First-principles data

SC16 GaAs, neutral Ga_As, 32-atom cell, Ga-rich; PBE+D4 (remark: doubtful: it includes the strain energy of another functional's geometry); defect formation enthalpy ΔHf: 0.69 eV
CuInGe₂O₆ [R3]; DFT (LDA); calculated band gap Eg: 0.00 eV
(010) Fe₂GaN₃ surface [Imm2], 18.9 Å film; RPBE (remark: doubtful: it includes the strain energy of another functional's geometry); surface energy: 1.22 J/m²
BiI₃ [P3̄1m], two-dimensional structure, 1 layer; hybrid DFT (HSE06); calculated band gap Eg: 3.31 eV; vs expt.: BiI3 (6-layer polytype, R-3): band gap = 2.8 eV (film, 1 layer, scanning tunnelling spectroscopy)
Mg2GaAl3O8 [R-3m], neutral Al vacancy, 28-atom cell, from the pure elements; MACE-MPA-0 (machine-learned potential); defect formation enthalpy ΔHf: 11.98 eV
CdZnTe₂ [P3m1]; Stillinger-Weber (force field); atomic volume: 31.0 Å3/atom
(010) GeSiO₄ surface [P2₁/c], 8.7 Å film; r2SCAN+D3(BJ)-ATM; calculated smallest valence-to-conduction band gap at the same k-point: 3.854 eV
(112̄0) InGaNAs surface [P3m1], 5.6 Å film; DFT (LDA); valence band maximum below the vacuum level: 5.33 eV